DFT results

Calculations on Pd3Nb2O8 (P-1) (lattice parameters set to Cu3Nb2O8 values) with SevenNet-l3i5 (machine-learned potential) (remark: without LO-TO splitting) yield a highest zone-center phonon frequency of 778 cm⁻¹. With SevenNet-0+D3(BJ) (machine-learned potential), we obtain for BaRhAsO6 (P312) (remark: without LO-TO splitting) a highest zone-center phonon frequency of 626 cm⁻¹. With r2SCAN meta-GGA, we obtain for Ge2SeTe (R-3m) (remark: without LO-TO splitting) a highest zone-center phonon frequency of 171 cm⁻¹. With HSE06 hybrid DFT, we obtain for CaVPt2Sn (I-4m2) (remark: without LO-TO splitting) a highest zone-center phonon frequency of 230 cm⁻¹. With GGA-PBEsol, we obtain for In2Ga2AsP3 (R3m) (at 2 GPa) (remark: without LO-TO splitting) a highest zone-center phonon frequency of 473 cm⁻¹. With r2SCAN meta-GGA, we obtain for Ba3PtO4 (I4/mmm) (-0.5% biaxial strain in the (001) plane) (remark: without LO-TO splitting) a highest zone-center phonon frequency of 638 cm⁻¹. Calculations on SnF2Cl2 (P2/c) (P = 4.5 GPa) with rVV10 (remark: without LO-TO splitting) yield a highest zone-center phonon frequency of 467 cm⁻¹. Calculations on ScPdNi4 (F-43m) with SG4 (remark: without LO-TO splitting) yield a highest zone-center phonon frequency of 379 cm⁻¹. With r2SCAN meta-GGA, we obtain for BiTlF6 (R-3) (+2.4% (10-10) biaxial strain) (remark: without LO-TO splitting) a highest zone-center phonon frequency of 506 cm⁻¹. Calculations on Zr3N2 (R-3m) with PET-OMat-S (machine-learned potential) (remark: without LO-TO splitting) yield a highest zone-center phonon frequency of 455 cm⁻¹. Calculations on NaInPbO4 (I-4) with r2SCAN meta-GGA (remark: without LO-TO splitting) yield a highest zone-center phonon frequency of 649 cm⁻¹. With GGA-PBEsol, we obtain for MgY2Co2 (Immm) (P = 1.5 GPa) (remark: without LO-TO splitting) a highest zone-center phonon frequency of 287 cm⁻¹. With DFT-LDA, we obtain for CsLiZnO2 (I-4m2) (remark: without LO-TO splitting) a highest zone-center phonon frequency of 541 cm⁻¹. Calculations on Ag2Cu2TiTe4 (I-42m) with r2SCAN meta-GGA (remark: without LO-TO splitting) yield a highest zone-center phonon frequency of 274 cm⁻¹. Calculations on 4H-Cu (P63/mmc) with LDA+SOC (remark: without LO-TO splitting) yield a highest zone-center phonon frequency of 274 cm⁻¹. Calculations on WZ gallium monoarsenide (+3% (11-20) biaxial strain) with r2SCAN meta-GGA (remark: without LO-TO splitting) yield a highest zone-center phonon frequency of 257 cm⁻¹. In the lab, GaAs (P63mc) shows a highest zone-centre phonon of 267 cm⁻¹ (nanostructure, Raman scattering at room temperature). With GGA-PBEsol, we obtain for ScPd2Cu (P4/mmm) (remark: without LO-TO splitting) a highest zone-center phonon frequency of 236 cm⁻¹. With GGA-PBEsol, we obtain for Sc2PbTiO6 (R3) (+3.6% biaxial strain in the (0001) plane, other dimensions held) (remark: without LO-TO splitting) a highest zone-center phonon frequency of 611 cm⁻¹. Calculations on Ti2VMoN2 (Imm2) (under uniaxial strain of -2% in the [001] direction) with GGA-PBEsol (remark: without LO-TO splitting) yield a highest zone-center phonon frequency of 684 cm⁻¹. With SevenNet-0 (machine-learned potential), we obtain for CoCuPd8 (Cmmm) (remark: without LO-TO splitting) a highest zone-center phonon frequency of 215 cm⁻¹. With PET-OMAD-S (machine-learned potential), we obtain for Ba4Zn (I4/m) (remark: without LO-TO splitting) a highest zone-center phonon frequency of 99 cm⁻¹. With SevenNet-0 (machine-learned potential), we obtain for Al5Sb3As2 (Cm) (+2.25% biaxial strain in the (001) plane) (remark: without LO-TO splitting) a highest zone-center phonon frequency of 304 cm⁻¹. Calculations on Ba3HfZr2O9 (P-3m1) (+2.25% shear strain between [0001] and [11-20]) with r2SCAN meta-GGA (remark: without LO-TO splitting) yield a highest zone-center phonon frequency of 790 cm⁻¹. Calculations on beta-molybdenum monoboride with PET-OMat-S (machine-learned potential) (remark: without LO-TO splitting) yield a highest zone-center phonon frequency of 649 cm⁻¹.